Computed values

Formula & Space group & System & Method & Remark & Result & observed \\
\hline
orthorhombic Mg2O4Zr & Imma, no. 74 & - & MACE-MPA-0 (machine-learned potential) & without LO-TO splitting & highest optical phonon frequency at Γ 629 1/cm & - \\
cubic BaO3Ti & Pm-3m, no. 221 & biaxially strained by +2.4% in the (001) plane, cell otherwise fixed & PET-OMat-S (machine-learned potential) & - & energy relative to the unstrained structure 16.41 meV atom⁻¹; average in-plane normal stress (+ tensile, − compressive) 7.840 GPa & - \\
tetragonal CsO2 & I4/mmm, no. 139 & pressure: 2 GPa & rSCAN & - & electronic density of states near the Fermi level (within about 0.2 eV) 2.179 states/eV per atom; mean magnitude of the group velocity on the Fermi surface 1.033 10⁵ m/s & - \\
rutile F2Mn & P42/mnm, no. 136 & +3.6% isotropic strain within the (001) plane & PBE+U & not the ground state & max. atomic spin moment ms 4.511 μ_B & unstrained F2Mn (rutile, P42/mnm): ordered moment 5 μB (for Mn) \\
hexagonal BeNaSb & P63/mmc, no. 194 & -0.8% isotropic strain within the (0001) plane & r2SCAN & - & lowest ω_opt(Γ) (< 0 if imaginary) 49.99 1/cm & - \\
tetragonal Mn2Ni3Zn & P4/mmm, no. 123 & - & MACE-MPA-0 (machine-learned potential) & without LO-TO splitting & highest optical phonon frequency at Γ 251 1/cm & - \\
tetragonal Co8Nb3Ti & P-4m2, no. 115 & - & PBE & - & electronic density of states near the Fermi level (within about 0.4 eV) 1.553 states/eV per atom; spin polarisation in the vicinity of the Fermi level -7.72 %; max. atomic spin moment ms 0.305 μ_B & - \\
tetragonal ordered W0.75Mo0.25O3 & P4, no. 75 & -1% isotropic strain within the (001) plane & r2SCAN+rVV10 & - & atomic volume 13 Å^3/atom & - \\
Sc5GaN6 & C2/m & - & PBEsol & - & heat of formation -1.7 eV/atom & - \\
orthorhombic HfMo2W2Zr & Imm2, no. 44 & +2.25% isotropic strain within the (001) plane & vdW-DF-C09 & - & atomic volume 18 Å^3/atom & - \\
trigonal HfN2V & P-3m1, no. 164 & - & PW91 & - & density of states at the Fermi energy 0.471 states/eV per atom; mean magnitude of the group velocity on the Fermi surface 3.213 10⁵ m/s; spin polarisation in the vicinity of the Fermi level 17.45 %; max. atomic spin moment ms 0.921 μ_B & - \\
trigonal GaIn3SSe3 & P3m1, no. 156 & -0.75% isotropic strain within the (0001) plane & PBE+D3(BJ) & - & me* 0.10 m_0 & - \\
alpha-Si3N4 & P31c & - & PBEsol & without LO-TO splitting & highest optical phonon frequency at Γ 1013 1/cm & highest zone-centre phonon 1034 cm⁻¹ (powder, Raman spectroscopy at room temperature) \\
MgZnO2 & R-3m & +1.5% biaxial strain in the (0001) plane & PBE & without LO-TO splitting & highest optical phonon frequency at Γ 507 1/cm & - \\
tetragonal CoNi2Pd & I-4m2, no. 119 & - & PET-OMat-S (machine-learned potential) & - & atomic volume 12 Å^3/atom & - \\
orthorhombic BiO6Pb2Ta & Amm2, no. 38 & - & HSE06@PBE & - & calculated energy band gap 2.4 eV & - \\